[r²SCAN+rVV10] cadmium tin oxide Cd2SnO4 in C2/m, no. 12, (100) facet, d_slab = 10.0 Å: calculated Eg (direct) = 1.284 eV
[hybrid DFT (HSE06)] CuHg2InSe4 in Cm: calculated Eg (direct) = 0.273 eV
[HSE03] barium zirconium fluoride BaZrF6 in Cmme, no. 67, (110) facet, d_slab = 15.8 Å: calculated Eg (direct) = 8.231 eV
[DFT (r2SCAN)] Al2PAs in I-42d, (110) surface, 7.9 Å film: calculated Eg (direct) = 1.903 eV
[HSE06+D3] Sb2SSe2 in R-3m, no. 166, nanosheet, 2-layer: calculated Eg (direct) = 0.738 eV [measured: Sb2SSe2 (alloy, Pnma): band gap = 1.25 eV (nanostructure, optical absorption)]
[N12-SX] cadmium oxide CdO in I4/mcm, no. 140, (100) facet, d_slab = 7.6 Å: calculated Eg (direct) = 2.455 eV [measured: bulk CdO (Fm-3m): smallest direct gap = 2.28 eV (100 K, thermoreflectance)]
[hybrid DFT (HSE06)] Ba-Mg-Bi compound Ba2MgBi2 in Ibam, no. 72: calculated Eg (direct) = 1.100 eV
[HSE12] lanthanum yttrium oxide LaYO3 in P6/mmm, no. 191, (10-11) facet, d_slab = 4.0 Å: calculated Eg (direct) = 4.113 eV
[DFT-PBEsol] rubidium potassium magnesium hydride RbKMgH4 in I4mm, no. 107, (100) facet, d_slab = 10.1 Å: calculated Eg (direct) = 2.614 eV
[DFT (r2SCAN)] zirconium selenide ZrSe2 in Pca2_1, no. 29, (100) facet, d_slab = 10.0 Å: calculated Eg (direct) = 1.245 eV [measured: bulk ZrSe2 (P-3m1): smallest direct gap = 1.61 eV]
[hybrid DFT (HSE06)] In5N4P(11-20) surface in R3m, no. 160, d_slab = 5.4 Å: calculated Eg (direct) = 1.338 eV
[rVV10] ScClI2 in C2/m, sheet, 1 layer: calculated Eg (direct) = 2.220 eV
[HSE03] cesium lead tin telluride Cs2PbSn2Te4 in C2/m, no. 12: calculated Eg (direct) = 1.109 eV
[DFT-PBEsol] rhombohedral BaCeO3 in R-3c, (11-20) surface, 9.4 Å film: calculated Eg (direct) = 2.058 eV [measured: bulk BaCeO3 (Pnma): band gap = 4.1 eV (optical absorption)]
[hybrid DFT (HSE06)] scheelite LuPO4(001) surface, d_slab = 8.2 Å: calculated Eg (direct) = 6.629 eV [measured: bulk LuPO4 (I41/amd): band gap = 8.27 eV (approximate value)]
[HISS] Cs2PdTe2 in Immm, (100) surface, 8.1 Å film: calculated Eg (direct) = 1.082 eV
[HSEsol] sodium iridium sulfide NaIrS2 in P-3m1, no. 164, (10-10) facet, d_slab = 15.7 Å: calculated Eg (direct) = 1.162 eV
[HISS] Cd4HgSTe4(11-20) surface in R3m, no. 160, d_slab = 4.5 Å: calculated Eg (direct) = 2.868 eV
[hybrid DFT (HSE06)] SrCaMgAsSb(100) surface in Cmc2_1, no. 36, d_slab = 9.0 Å: calculated Eg (direct) = 1.148 eV
[hybrid DFT (HSE06)] cesium potassium sodium phosphide CsKNaP in P-3m1, no. 164, (10-10) facet, d_slab = 13.5 Å (remark: doubtful: the result may have an error that comes from the set-up or the analysis): calculated Eg (direct) = 0.352 eV
[hybrid DFT (HSE06)] HgGeSe(11-20) surface in P3m1, no. 156, d_slab = 7.9 Å: calculated Eg (direct) = 1.155 eV
[DFT (r2SCAN)] gallium aluminum antimonide Ga4AlSb5 in I-4, no. 82, (100) facet, d_slab = 4.8 Å: calculated Eg (direct) = 0.249 eV [measured: Al0.2Ga0.8Sb (alloy, F-43m): band gap = 0.94 eV (300 K, cast ingot, p-type 8.6e17 to 2.8e18 cm-3, optical)]
[HISS+SOC] In2GaAl2As5 in Imm2, (010) surface, 8.3 Å film: calculated Eg (direct) = 2.170 eV
[TASK] Ba4PbAt4, (001) surface slab, thickness t ≈ 11 Å (ordered-cell indices), Cl substitution at the outermost At sites: calculated Eg (direct) = 1.583 eV